First-principles data

lithium niobite (P6$_{3}$/mmc), at 4.5 GPa | PET-OMat-S (machine-learned potential) | volume: 9.6 Å³/atom; vs measured: LiNbO2 (P63/mmc) at ambient pressure: volume 9.66 Å³/atom (diffraction)